According to DFT (PBEsol), NiAs-type BiPt has a volume of 22.6 Å³ per atom. In experiments on it, the volume is 22.13 Å³/atom (diffraction).
According to DFT (PBEsol), zinc-blende GaP [F-43m] has a volume of 20.1 Å³ per atom. As measured, it has a volume of 20.24 Å³/atom (diffraction).
At the PET-MAD-S 1.6 (machine-learned potential) level, trigonal InGa2P2Sb [P3m1] shows a volume of 24.6 Å³ per atom.
According to DFT (r2SCAN), tetragonal Cu3Ni [I4/mmm] has a volume of 11.2 Å³ per atom.
At the DFT (r2SCAN) level, tetragonal B2NSb [P-4m2] shows a volume of 12.0 Å³ per atom.
At the PBE+D3(BJ) level, cubic ZnO (zinc(II) oxide) [F-43m] shows a volume of 12.0 Å³ per atom. Experiment gives ZnO (P63mc) a volume of 11.90 Å³/atom (298 K, diffraction).
According to DFT (PBE), Ti7NiSi8 [Cm] (-0.8% biaxial strain in the (100) plane) has a volume of 14.6 Å³ per atom.
At the GFN1-xTB (tight binding) level, monoclinic CoPtNi2Si4 [Pm] (+1% uniaxial strain along [001]) (remark: doubtful: it relaxed to a cell whose proportions differ from the given one's by over 8%) shows a volume of 14.0 Å³ per atom.
According to DFT (PBEsol), hexagonal TaW3C2 [P63/mmc] (at 4 GPa) has a volume of 12.6 Å³ per atom.
At the DFT (r2SCAN) level, tetragonal Mn2PtNi5 [P4/mmm] shows a volume of 11.9 Å³ per atom.
According to PET-OMAD-S (machine-learned potential), vacancy-ordered double perovskite rubidium hexachlorostannate has a volume of 28.6 Å³ per atom. In the lab, Rb2SnCl6 (Fm-3m) shows a volume of 28.94 Å³/atom (diffraction).
At the SevenNet-0 (machine-learned potential) level, PtNi3Ge4 [Pmc21] (+1.5% uniaxial strain along [100]) shows a volume of 14.4 Å³ per atom.
At the PBE+D3(BJ) level, trigonal CdZnSe2 [P3m1] shows a volume of 26.0 Å³ per atom.
At the DFT (PBEsol) level, rhombohedral Li7NbO6 [R3] (+3% biaxial strain in the (10-10) plane) shows a volume of 9.5 Å³ per atom.
At the PET-OMat-S (machine-learned potential) level, tetragonal Ni2SeO [P4/mmm] (at 7.5 GPa) shows a volume of 12.9 Å³ per atom.
At the MEAM (force field) level, tetragonal MnCo4Ni3 [P-4m2] shows a volume of 11.2 Å³ per atom.
According to PET-OMat-S (machine-learned potential), tetragonal RbMnSb [P4/nmm] has a volume of 33.4 Å³ per atom. In the lab, RbMnSb (P4/nmm) shows a volume of 31.60 Å³/atom (diffraction).
According to SevenNet-0 (machine-learned potential), rhombohedral Mg4TeSe3 [R3m] (-1% biaxial strain in the (0001) plane) has a volume of 28.3 Å³ per atom.
According to DFT (PBEsol), trigonal GaB5P3As3 [P3m1] has a volume of 13.8 Å³ per atom.
According to rev-vdW-DF2, MnBr2 [C2/m] has a volume of 26.2 Å³ per atom.
According to GFN1-xTB (tight binding), Si7C [Amm2] (-1.2% biaxial strain in the (001) plane) has a volume of 18.8 Å³ per atom.
According to DFT (LDA), cubic VIr3 [Pm-3m] has a volume of 13.4 Å³ per atom. As measured, it has a volume of 13.83 Å³/atom (diffraction).
According to PBE+D3(BJ), cubic SnTe2 (tin ditelluride) [Fd-3m] (-3% biaxial strain in the (001) plane) has a volume of 30.9 Å³ per atom.
At the DFT (PBEsol) level, HgZn3S4 [Cm] shows a volume of 20.7 Å³ per atom.
At the rigid-ion Morse (force field) level, MgZn4O5 [I-4m2] shows a volume of 11.7 Å³ per atom.
According to PET-MAD-S 1.6+D3(BJ) (machine-learned potential), cubic K2AgAlCl6 [Fm-3m] (+0.8% biaxial strain in the (001) plane) has a volume of 25.1 Å³ per atom.
According to SevenNet-0 (machine-learned potential), cubic HfNi5 [F-43m] (-1.5% uniaxial strain along [110]) has a volume of 12.3 Å³ per atom.
At the MACE-MPA-0 (machine-learned potential) level, orthorhombic Fe5Co2Pd2Ni [Amm2] (-1% uniaxial strain along [100]) shows a volume of 12.7 Å³ per atom.
According to DFT (PBE), barium monoferrite (BaFe2S4) (+1.6% biaxial strain in the (001) plane) has a volume of 23.1 Å³ per atom.
At the rev-vdW-DF2 level, pyrite-type FeTe2 [Pa-3] shows a volume of 20.4 Å³ per atom. Experiment gives FeTe2 (Pnnm) a volume of 21.44 Å³/atom (diffraction).
At the DFT (PBE) level, monoclinic Cu2CdSnO4 [C2/m] (-1.5% biaxial strain in the (001) plane) shows a volume of 14.2 Å³ per atom.
According to DFT (PBE), hexagonal NiPtAl6 [P-6m2] has a volume of 15.5 Å³ per atom.